Within r²SCAN+rVV10, SbTeI (space group C2/m) is found to have a ΔE_f of -0.3 eV atom⁻¹. As measured, SbTeI (C2/m) has a formation enthalpy of -55.9 kJ/mol (at 298 K, by electromotive force measurements).
orthorhombic CaVO3 (space group Pnma, #62) was studied in r²SCAN+U, where its highest magnetic moment on any atom equals 0.75 μB, its saturation magnetization equals 0.00 T and its ferromagnetic stabilization energy relative to the lowest competing magnetic order equals -29 meV per magnetic atom.
Within DFT (r2SCAN), the (221) surface of TaFe3 (space group Cmcm, #63) is found to have a work function φ of 4.8 eV.
Within r²SCAN+rVV10, Y2MnBBi (space group Cm) is found to have a ρ of 6.91 g cm⁻³, a decomposition energy ΔE_d (compound minus competing phases) of 100 meV atom⁻¹, a cohesive energy per atom of 4.79 eV atom⁻¹ and an electronic DOS g(E_F) of 0.47 per eV per atom.
Within DFT (r2SCAN), PrZn3WN5 (space group Pna2_1, #33) is found to have a volume per atom of 14 A^3/atom.
FeZrO4 (space group P-1, #2) was studied in r²SCAN+U (remark: the magnetic order is undecided), where its magnetic moment equals 0.1 μ_B/atom.
Mg2WH8 (space group I-42m) was studied in r²SCANh, where its H2 release energy equals 0.28 eV per molecule and its mass of H2 liberated in step 1 per unit mass of starting material equals 1.68 %.
indium monoselenide (space group I4/m, #87) was studied in DD-r²SCANH with spin-orbit coupling, where its minimum direct energy gap less the fundamental gap with the dielectric-dependent hybrid DD-r²SCANH equals 0.04 eV.